First-principles data

rock-salt CaSe in Fm-3m, -0.75% uniaxial strain along [110] by GW (G0W0 from PBE) → theoretical smallest direct gap 4.392 eV [measured: unstrained CaSe (Fm-3m): smallest direct gap 4.9 eV]
hexagonal WC in P-6m2 by PBE → elastic constant C33 971.7 GPa, elastic constant C44 307.8 GPa, Poisson's ratio (Hill average) 0.204, longitudinal speed of sound in a polycrystal 7.070 km/s, transverse speed of sound in a polycrystal 4.313 km/s, elastic Debye temperature 649.2 K [measured: C33 972 GPa (single crystal, ultrasonic pulse-echo), C44 328 GPa (single crystal), Poisson's ratio 0.194, longitudinal speed of sound 6.89 km/s (ultrasonic), transverse speed of sound 4.3 km/s (ceramic, hot-pressed, 2.8 wt% W2C, about 1% porosity), Debye temperature 621 K (calorimetric, per gram-atom basis, average or preferred value, low-temperature heat capacity)]
Pd5AlI2, sheet, +1.5% uniaxial strain in its plane, at right angles to a shortest lattice vector, other dimensions held by PBEsol → lowest optical phonon at the zone centre (negative if imaginary) 59.48 cm⁻¹
Li2Ni2Ge2O7 in Ama2 by PBE+U → net magnetic moment 0.00 μB per atom